Simulation summary

K2NaLiZn2S4 (C222)
functional: DFT-PBEsol
mean electron mass: 0.25 electron masses

CsKPdCl4 (Pmmm), +3% biaxial strain in the (001) plane, other dimensions held
functional: DFT-r2SCAN
mean distance to the nearest neighbour: 2.652 Å
shortest distance from Pd to its first shell of neighbours: 2.325 Å
longest distance from Pd to its first shell of neighbours: 2.325 Å

CuTlTe2 (I-42d)
functional: DFT-r2SCAN
volume: 31.5 Å³ per atom

BaInGe (Pnma)
functional: DFT-HSE06
theoretical band gap: 0.00 eV

PdSi (palladium monosilicide) (P213)
functional: DFT (LDA)
volume: 13.8 Å³ per atom
expt.: PdSi (Pnma): volume = 14.65 Å³/atom (diffraction)

YWO4 (Cmmm)
functional: LAK
density of states within about 0.2 eV of the Fermi level: 0.409 states/eV per atom

CsRbLi4Br6 (C2/m)
functional: DFT-PBEsol
energy of formation: -1.74 eV per atom

CoIn2 (I4/mcm)
functional: DFT-HSE06
remark: doubtful
theoretical band gap: 0.00 eV

rutile-type calcium dibromide (P42/mnm)
functional: DFT-HSE06
volume: 34.2 Å³ per atom
expt.: CaBr2 (Pnnm): volume = 32.74 Å³/atom (diffraction)

Cd5SSe2Te2 (R3m)
functional: DFT-PBEsol
volume: 29.7 Å³ per atom

WIn2AsO8 (Cmmm), on the lattice of WIn2SbO8
functional: DFT (LDA)
density of states within about 0.4 eV of the Fermi level: 0.107 states/eV per atom

Mg3ZnTe4 (P-43m), under biaxial strain of +1.5% in the (111) plane
functional: PET-OMAD-S (machine-learned potential)
volume: 32.5 Å³ per atom

AlGe2Sb (I-42d), under biaxial strain of -0.8% in the (001) plane
functional: MS1
energy relative to the unstrained cell: 1.228 meV/atom
mean in-plane stress, positive in tension: -0.912 GPa

BeCdGe2As4 (I-4)
functional: TASK
mean electron mass: 0.22 electron masses

CdMn2NAs (Cmcm)
functional: WC
density of states within about 0.2 eV of the Fermi level: 0.411 states/eV per atom
largest spin moment on one atom: 2.199 μB

KSrRhH6 (F-43m)
functional: DFT (LDA)
mean electron mass: 0.59 electron masses